Simulation summary

## Ta2MoO8 in Cmm2, +4.5% shear strain between [010] and [001]
DFT-PBEsol results
remark: doubtful: the cells may differ in a second way, such as a distortion that only some of them made, so their differences needn't come from the stated change
harmonic average of the effective mass of holes over crystal directions: 2.520 m0
elastic strain energy: 4.607 meV/atom

## Hg5CrNi2O8 in P4/mmm
DFT (LDA) results
remark: doubtful: the run may have ended in a false, metastable or unconverged electronic or spin state
D(E) averaged from about 0.4 eV below to about 0.4 eV above EF: 0.972 states/eV per atom
highest spin moment of any atom: 0.000 Bohr magnetons

## LiFeN in Pmn21
SevenNet-0 (machine-learned potential) results
Hill shear modulus: 30.21 GPa
Young's modulus (Voigt–Reuss–Hill average): 83.08 GPa
VRH Poisson's ratio: 0.375
longitudinal wave velocity of the polycrystalline aggregate: 5.738 km s⁻¹
speed of sound (shear waves, polycrystal): 2.565 km s⁻¹
Debye temperature derived from elastic moduli: 410.3 K

## Ca2ZnIn2 in C2/m
rVV10 results
D(E) averaged from about 0.2 eV below to about 0.2 eV above EF: 0.581 states/eV per atom

## GeC in P63/mmc, -2.4% uniaxial strain along [0001]
vdW-DF2 results
lowest zone-center optical phonon frequency (negative if imaginary): 41.40 cm⁻¹

## Pb3Cd2Se5 in R-3m, on the lattice of Pb3Cd2S5
DFT-HSE06 results
mean nearest-neighbour distance: 2.845 Å
⟨d⟩ from the Se site to its 6 NNs: 2.882 Å

## CoAgCu3 in R3m, -1% biaxial strain in the (0001) plane
MACE-MPA-0 (machine-learned potential) results
volume: 13.0 Å³/atom

## Fe3IrN in Pm-3m
r2SCAN-L results
magnetic moment: 1.75 μB per atom

## CdI3 in C2, +2.4% biaxial strain in the (100) plane, other dimensions held
r2SCAN+rVV10 results
computed minimum direct band gap: 2.280 eV

## Mn3Ta5 in P4/mmm
DFT-r2SCAN results
volume: 15.2 Å³/atom

## WMnFeGa in P-43m
DFT (LDA) results
remark: doubtful: it includes the strain energy of another functional's geometry
E_form: -0.11 eV per atom

## Ir7Sn in Fm-3m
HSE03 results
volume: 14.7 Å³/atom

## Cr3B4 in Immm, -2.4% uniaxial strain along [001]
PET-MAD-S 1.6 (machine-learned potential) results
volume: 7.7 Å³/atom
measured: unstrained Cr3B4 (Immm): volume 8.20 Å³/atom (diffraction)

## BaCaZr2O6 in Amm2
SevenNet-l3i5 (machine-learned potential) results
remark: without LO-TO splitting
highest phonon wavenumber at q = 0 (without LO–TO splitting): 738 cm⁻¹

## NbPt in P2/m, +3.38% shear strain between [001] and [010]
DFT-PBEsol results
D(E) averaged from about 0.2 eV below to about 0.2 eV above EF: 0.564 states/eV per atom
elastic strain energy: 5.601 meV/atom
stress in shear: 3.325 GPa

## CuSnZn2O4 in P2/m
PBEsol+D3(BJ) results
D(E) averaged from about 0.2 eV below to about 0.2 eV above EF: 0.162 states/eV per atom

## CuSeO3 in P21/m
SevenNet-0 (machine-learned potential) results
remark: without LO-TO splitting
highest phonon wavenumber at q = 0 (without LO–TO splitting): 833 cm⁻¹

## HfNb3Si2C6 in P3m1
rMS-RPBEl results
remark: doubtful: it includes the strain energy of another functional's geometry
E_form: 0.06 eV per atom

## PbSnTe2 in C2/m
DFT-HSE06 results
computed energy gap: 0.73 eV

## Sc4Co2Cu in R-3m
GAM results
remark: doubtful: it relaxed to a cell whose proportions differ from the given one's by over 8%
E_form: 0.08 eV per atom

## SiHBr3 in P63, at 4 GPa
vdW-DF-cx results
remark: without LO-TO splitting
highest phonon wavenumber at q = 0 (without LO–TO splitting): 2256 cm⁻¹

## TiSiC2 in Pmm2
DFT (LDA) results
remark: doubtful
mean carrier speed at the Fermi energy: 4.538 10⁵ m/s

## Hg2SnS2Te in I4/mmm
LAK results
computed energy gap: 0.00 eV

## pyrochlore Lu2Ru2O7
DFT-r2SCAN results
magnetic moment: 0.36 μB per atom

## Sr3Pt in P6322
TM results
remark: doubtful: the average over energy may be far from the value at the Fermi level itself, and can even change the other way
D(E) averaged from about 0.2 eV below to about 0.2 eV above EF: 0.601 states/eV per atom

## Ag3Ir2Co5 in P3m1
vdW-DF-cx results
magnetic moment: 0.80 μB per atom

## C5H5NO3S in P21/c, at 6 GPa
r2SCAN+D3(BJ) results
volume: 8.0 Å³/atom
measured: C5H5NO3S (P21/c) at ambient pressure: volume 10.26 Å³/atom (298 K, diffraction)

## FrAgSnCl2F4 in C2, +1.6% biaxial strain in the (001) plane
DFT-HSE06 results
remark: doubtful
harmonic average of the effective mass of holes over crystal directions: 5.777 m0

## ZrB12 in Fm-3m
DFT-r2SCAN results
volume: 7.8 Å³/atom
measured: volume 7.82 Å³/atom (293 K, diffraction)

## Mg2La2Sb2O in I4/mmm
r2SCAN-L results
D(E) averaged from about 0.2 eV below to about 0.2 eV above EF: 0.579 states/eV per atom

## KPH in P1, -3% uniaxial strain along [100]
CAM-B3LYP results
computed minimum direct band gap: 5.452 eV

## WAg12 in Im-3
TM results
E_form: 0.36 eV per atom